According to r2SCAN, CrPd4Au3 [I4/mmm] (no spin) (remark: doubtful: it includes the strain energy of another functional's geometry) has an energy relative to the FM-initialized state of 1845 meV per Cr atom. At the MACE-MPA-0 (machine-learned potential) level, Ti₄CuAl₅ [P4/mmm, no. 123] shows a formation enthalpy of -0.39 eV/atom. At the PBEsol level, Ca₂ZnO₃ [P-3m1, no. 164] shows a softest optical mode frequency at q = 0 (negative if unstable) of 89.08 cm⁻¹, a ⟨ε_∞⟩ of 4.305, a n_avg (long-wavelength limit, mean over directions) of 2.075 and a signed birefringence (n_ε − n_ω) of -0.044. At the B3LYP level, BaTiO₃ [P2₁/m, no. 11] shows a calculated E_gap of 5.62 eV. In experiments on BaTiO3 (tetragonal, P4mm), the band gap is 3.2 eV. According to r2SCAN, Hf4CN [I-4m2] (on the lattice of Ti4CN) has a calculated E_gap of 0.00 eV. At the LDA level, VSe [P6₃/mmc, no. 194] (+0.8% [1-100] uniaxial strain) (remark: not the ground state) shows a D(E) averaged from about 0.2 eV below to about 0.2 eV above E_F of 1.085 states/eV per atom, a mean carrier speed at the Fermi energy of 2.239 10⁵ m/s, a spin polarization around the Fermi energy of 63.11 % and a largest on-site spin moment of 2.756 μB. According to BEEF-vdW, LaGa₂Si₂ [P-3m1, no. 164] has a volume per atom of 22.2 A^3/atom. According to SOGGA11, CdIn2SnAs3P [Cm] (Cm order with 50% unlike pairs) (remark: doubtful: it includes the strain energy of another functional's geometry) has a formation enthalpy of -0.11 eV/atom. According to HSE06, Zr₄C₂NO [Imma, no. 74] has a D(E) averaged from about 0.4 eV below to about 0.4 eV above E_F of 0.226 states/eV per atom. At the SCAN level, HfNbO₄ [I-4m2, no. 119] shows a D(E) averaged from about 0.2 eV below to about 0.2 eV above E_F of 0.826 states/eV per atom. According to PBEsol, Al2TaNbO8 [Cm] (-1% biaxial strain in the (100) plane) has a volume per atom of 11.6 A^3/atom. According to LDA, Tl2PdO2 [Immm] has a softest optical mode frequency at q = 0 (negative if unstable) of -40.16 cm⁻¹. According to v2-sregTM, Co3Al2Se6 [R3] (spins up-up-down) has a largest on-site spin moment of 2.108 μB. According to r2SCAN-L, MnFe₂Ni₅ [Cmmm, no. 65] has a D(E) averaged from about 0.2 eV below to about 0.2 eV above E_F of 0.715 states/eV per atom, a spin polarization around the Fermi energy of -38.89 % and a largest on-site spin moment of 3.094 μB. According to PET-OMat-S (machine-learned potential), Co₄Pt₅Zn [P4/mmm, no. 123] has a bulk modulus K of 176 GPa. According to HSE06+D3, Bi₂Sb₂STe₅ [P2/m, no. 10] (biaxially strained by +1.5% in the (001) plane, cell otherwise fixed) has a calculated lowest direct band-gap energy E_dir of 0.488 eV, a strain energy of 4.039 meV atom⁻¹ and a half-trace of the in-plane stress tensor (compression negative) of 1.301 GPa. According to MACE-MPA-0 (machine-learned potential), β-MnO₂ [P4₂/mnm, no. 136] has a volume per atom of 9.8 A^3/atom. As measured, it has a volume of 9.25 Å³/atom (diffraction). At the optPBE-vdW level, Co₂Cu₅Ni₅ [C2/m, no. 12] (constrained to the Co₂Pt₅Ni₅ lattice) shows a total magnetic moment per atom of 0.47 μB per atom. According to LDA, CsIH₆ [R-3m, no. 166] has a volume per atom of 16.6 A^3/atom. At the r2SCAN level, Zn4TeSSe2 [Cm] shows a volume per atom of 23.3 A^3/atom. At the LDA level, WC-type MoC shows a volume per atom of 9.9 A^3/atom. According to r2SCAN, NbNiNO [P4/nmm] has a volume per atom of 9.4 A^3/atom. According to PET-MAD-S 1.6 (machine-learned potential), ZrTiIr6 [Fm-3m] (+1.6% uniaxial strain along [001]) has a volume per atom of 15.0 A^3/atom. According to r2SCAN+SOC, BaAu₂ [P6/mmm, no. 191] has a calculated E_gap of 0.00 eV. At the r2SCAN level, WTaMoCo₅ [Cm, no. 8] (constrained to the WTaMoRu₅ lattice) (remark: doubtful) shows a calculated E_gap of 0.00 eV. At the PBEsol level, Ag₃TeSe₄ [Cmmm, no. 65] (remark: doubtful) shows a D(E) averaged from about 0.4 eV below to about 0.4 eV above E_F of 0.430 states/eV per atom. At the vdW-DF2 level, FeIn2S4 [I-4] (-1.5% biaxial strain in the (110) plane, other dimensions held) shows a total magnetic moment per atom of 0.57 μB per atom. According to rVV10, C₆H₆F₈O₆ [C2/c, no. 15] (at 3 GPa) has a lattice constant a of 19.20 Å, a length of lattice vector b of 4.950 Å, a c-axis lattice parameter of 10.20 Å, a crystal density of 2.324 g/cc, an average nearest-neighbor distance of 1.238 Å and a shortest C nearest-neighbour distance of 1.251 Å. Measurements on C6H6F8O6 (C2/c) find a = 21.793, b = 5.254, c = 10.807 Å (single crystal, 293 K, single-crystal diffraction, on the paper's own axes). At the r2SCAN level, Cr₂B₃ [Cmcm, no. 63] shows a volume per atom of 7.7 A^3/atom. In the lab, Cr2B3 (Cmcm) shows a volume of 8.10 Å³/atom (diffraction). At the PBEsol+DMFT level, Co₂O₃ [Ia-3, no. 206] shows a maximum PM-phase persistent d-shell moment of 1.675 μB, a maximum instantaneous local moment of a d shell of 2.123 μB and a quasiparticle mass enhancement of 4.703. According to PBEsol, TaNi5 [F-43m] has a volume per atom of 11.4 A^3/atom. At the TPSS level, GaAlSb2 [P-4m2] (P-4m2 order with 22% unlike pairs) shows a calculated E_gap of 0.76 eV.